At the SevenNet-l3i5 (machine-learned potential) level, Al2Cu2Rh (R3m) (remark: without LO-TO splitting) shows a highest phonon wavenumber at q = 0 (without LO–TO splitting) of 375 cm^-1.
At the PET-OMAD-S (machine-learned potential) level, γ-ZrH (P4_2/mmc) (remark: without LO-TO splitting) shows a highest phonon wavenumber at q = 0 (without LO–TO splitting) of 1348 cm^-1.
At the LDA level, Al3NP2 (P3m1) (remark: without LO-TO splitting) shows a highest phonon wavenumber at q = 0 (without LO–TO splitting) of 678 cm^-1.
At the r2SCAN level, Al3Ga2InN6 (P3m1) (remark: without LO-TO splitting) shows a highest phonon wavenumber at q = 0 (without LO–TO splitting) of 838 cm^-1.
According to PBEsol, ordered In0.5Ga0.5Te (I4/mcm) (+1.6% uniaxial strain along [001]) (remark: without LO-TO splitting) has a highest phonon wavenumber at q = 0 (without LO–TO splitting) of 216 cm^-1.
At the PET-OMAD-S (machine-learned potential) level, SnPb4Se3Te2 (Cm) (remark: without LO-TO splitting) shows a highest phonon wavenumber at q = 0 (without LO–TO splitting) of 146 cm^-1.
According to MACE-MPA-0 (machine-learned potential), Ge2TiSnO6 (R3m) (remark: without LO-TO splitting) has a highest phonon wavenumber at q = 0 (without LO–TO splitting) of 677 cm^-1.
At the LDA level, Heusler Co2MnSi (Fm-3m) (remark: without LO-TO splitting) shows a highest phonon wavenumber at q = 0 (without LO–TO splitting) of 334 cm^-1.
According to PET-OMAD-S (machine-learned potential), Zn4Mg3S2Se5 (R3m) (remark: without LO-TO splitting) has a highest phonon wavenumber at q = 0 (without LO–TO splitting) of 371 cm^-1.
According to MACE-MPA-0 (machine-learned potential), Ge2Si (I-4m2) (remark: without LO-TO splitting) has a highest phonon wavenumber at q = 0 (without LO–TO splitting) of 335 cm^-1.
According to PBEsol, a 2D slab of GeSSe (remark: without LO-TO splitting) has a highest phonon wavenumber at q = 0 (without LO–TO splitting) of 363 cm^-1.
At the PET-OMat-S (machine-learned potential) level, Pd3Pt3Fe2 (P4mm) (remark: without LO-TO splitting) shows a highest phonon wavenumber at q = 0 (without LO–TO splitting) of 204 cm^-1.
According to PBEsol, Ga4PSb2As (Pm) (remark: without LO-TO splitting) has a highest phonon wavenumber at q = 0 (without LO–TO splitting) of 340 cm^-1.
At the SevenNet-l3i5 (machine-learned potential) level, WTiBa2O6 (P4/mmm) (remark: without LO-TO splitting) shows a highest phonon wavenumber at q = 0 (without LO–TO splitting) of 568 cm^-1.
According to PBEsol, ScFeBi2O6 (P4/mmm) (remark: without LO-TO splitting) has a highest phonon wavenumber at q = 0 (without LO–TO splitting) of 717 cm^-1.
At the PBE level, Sn3Ge (P-4m2) (remark: without LO-TO splitting) shows a highest phonon wavenumber at q = 0 (without LO–TO splitting) of 196 cm^-1.
At the LDA level, Ti4LaPb2LiO12 (I4/mmm) (remark: without LO-TO splitting) shows a highest phonon wavenumber at q = 0 (without LO–TO splitting) of 857 cm^-1.
According to MACE-MPA-0 (machine-learned potential), TaScSr2O6 (Pmm2) (remark: without LO-TO splitting) has a highest phonon wavenumber at q = 0 (without LO–TO splitting) of 786 cm^-1.
At the PBEsol level, In2Ba (P4/nmm) (-4.5% uniaxial strain along [110]) (remark: without LO-TO splitting) shows a highest phonon wavenumber at q = 0 (without LO–TO splitting) of 137 cm^-1.
According to PET-OMat-S (machine-learned potential), c-BP (-1.5% uniaxial strain along [111]) (remark: without LO-TO splitting) has a highest phonon wavenumber at q = 0 (without LO–TO splitting) of 817 cm^-1. In experiments on unstrained BP (zinc blende, F-43m), the highest zone-centre phonon is 794 cm⁻¹ (300 K, Raman scattering).
At the MACE-MPA-0 (machine-learned potential) level, alpha-GeTe (at 6 GPa) (remark: doubtful; without LO-TO splitting) shows a highest phonon wavenumber at q = 0 (without LO–TO splitting) of 78 cm^-1. When GeTe (rhombohedral ferroelectric, R3m) at ambient pressure is measured, the highest zone-centre phonon is 127 cm⁻¹ (Raman scattering).
At the PET-MAD-S 1.6 (machine-learned potential) level, InAlAsBi (P3m1) (remark: without LO-TO splitting) shows a highest phonon wavenumber at q = 0 (without LO–TO splitting) of 342 cm^-1.
According to PBE, ordered Hg0.5Mg0.5Se (P3m1) (at 1 GPa) (remark: without LO-TO splitting) has a highest phonon wavenumber at q = 0 (without LO–TO splitting) of 266 cm^-1.
According to PBEsol, MgSiN2 (P3m1) (remark: without LO-TO splitting) has a highest phonon wavenumber at q = 0 (without LO–TO splitting) of 1041 cm^-1. As measured, MgSiN2 (wurtzite-derived orthorhombic, Pna21) has a highest zone-centre phonon of 1026 cm⁻¹ (powder, Raman).
According to PET-MAD-S 1.6+D3(BJ) (machine-learned potential), SnPbBa2Cl8 (P4mm) (remark: without LO-TO splitting) has a highest phonon wavenumber at q = 0 (without LO–TO splitting) of 290 cm^-1.
At the PET-OMAD-S (machine-learned potential) level, B2 NiAl (Pm-3m) (-2% uniaxial strain along [111]) (remark: without LO-TO splitting) shows a highest phonon wavenumber at q = 0 (without LO–TO splitting) of 329 cm^-1.
According to PBEsol, LiBiV2O7 (C2) (remark: without LO-TO splitting) has a highest phonon wavenumber at q = 0 (without LO–TO splitting) of 902 cm^-1.
According to MACE-MPA-0 (machine-learned potential), ordered Si0.5Ge0.5 (P3m1) (at 4 GPa) (remark: without LO-TO splitting) has a highest phonon wavenumber at q = 0 (without LO–TO splitting) of 435 cm^-1. In experiments on Si0.5Ge0.5 (diamond-type random alloy, Fd-3m), the highest zone-centre phonon is 490 cm⁻¹ (film, 300 K, Raman scattering).
At the PBEsol level, AgCsO (I4/mmm) (started as I4/m) (remark: without LO-TO splitting) shows a highest phonon wavenumber at q = 0 (without LO–TO splitting) of 503 cm^-1.
At the PBEsol level, AlAgS2 (P3m1) (+1% uniaxial strain along [1-100]) (remark: without LO-TO splitting) shows a highest phonon wavenumber at q = 0 (without LO–TO splitting) of 442 cm^-1.
At the PET-OMAD-S+D3(BJ) (machine-learned potential) level, CdCaF4 (P4/mmm) (-0.8% biaxial strain in the (100) plane) (remark: without LO-TO splitting) shows a highest phonon wavenumber at q = 0 (without LO–TO splitting) of 400 cm^-1.
At the BLYP level, ordered Sc0.75Al0.25N (P4/mmm) (+2.4% uniaxial strain along [110]) (remark: without LO-TO splitting) shows a highest phonon wavenumber at q = 0 (without LO–TO splitting) of 741 cm^-1.